{"compound": "Mg3MoO6", "space_group": "R-3", "method": "HSE06", "theoretical min. direct gap [eV]": 3.95, "theoretical Eg (with SOC) [eV]": 3.82}
{"compound": "orthorhombic K2O2", "space_group": "No. 64", "experiment": "volume = 19.10 Å³/atom (diffraction)", "method": "r2SCAN", "V/N [Å^3/atom]": 18.8}
{"compound": "monoclinic AlSrSiN3", "space_group": "No. 4", "method": "HSE06 with spin-orbit coupling where it matters, over all directions", "average electron effective mass [m0]": 0.78}
{"compound": "La5Pb4", "space_group": "Pnma", "system": "(001) surface", "method": "r2SCAN", "work function [eV]": 2.57}
{"compound": "triclinic In8Mg15CaP8N32", "space_group": "No. 1", "method": "r2SCANh", "magnetic moment [μB/atom]": 0.00}
{"compound": "cubic ordered GaAs0.125P0.875", "space_group": "No. 216", "method": "HSE06", "formation energy E_f of the most favorable swap defect between two different elements [eV]": 3.18}
{"compound": "tetragonal AlCuNi6 (112) surface", "space_group": "No. 123", "method": "RPBE", "ΔE_ads of undissociated H2 at the RPBE level [eV]": -0.11}
{"compound": "orthorhombic Ca2SiSe4", "space_group": "No. 62", "method": "r2SCANh", "theoretical min. direct gap [eV]": 3.50, "theoretical Eg (with SOC) [eV]": 3.48, "ρ [g cm⁻³]": 3.55, "signed distance to the hull of all other phases (positive above) [meV atom⁻¹]": -1}
{"compound": "trigonal ZrHf5N6", "space_group": "No. 164", "method": "r2SCAN", "ΔHf [eV/atom]": -1.80}
{"compound": "tetragonal Al2CoMn", "space_group": "No. 123", "system": "face: (0 0 1)", "method": "r2SCAN", "γ_(001) for the most stable termination [J m⁻²]": 1.71}
{"compound": "cubic Zr7Se", "space_group": "No. 225", "method": "r2SCAN", "magnetic moment [μB/atom]": 0.00}
{"compound": "wurtzite-derived orthorhombic SnZnN2", "space_group": "No. 33", "system": "Li replacing Zn (Li_Zn)", "method": "the study of a defect (r2SCAN, against HSE06's band edges)", "defect formation energy at mid-gap under the most favorable growth conditions [eV]": 1.86, "E_form (lowest-energy defect site, midgap EF, growth conditions favouring the defect) [eV]": 1.86}
{"compound": "Sr2FeIrO6", "space_group": "P-1", "method": "r2SCAN", "O2 release energy [eV per molecule]": 3.21, "first-stage gravimetric O2 release capacity [%]": 6.2}
{"compound": "cubic Sc4C3", "space_group": "No. 220", "system": "H in an interstitial position (H_i)", "method": "r2SCAN", "V(host + one H atom) − V(host) [Å3]": 3.7, "ΔM_tot of the cell on adding one H atom [Bohr magnetons]": 0.00}
{"compound": "tetragonal Bi2OSe2", "space_group": "No. 129", "method": "r2SCAN+D4", "magnetic moment [μB/atom]": 0.00}
{"compound": "μ-Nb6Fe7", "space_group": "R-3m", "method": "r2SCAN, with faces that a learned potential relaxed and DFT didn't", "energy of formation of a 5 nm nanocrystal based on surface slabs optimised with an ML potential instead of DFT [eV/atom]": 0.297}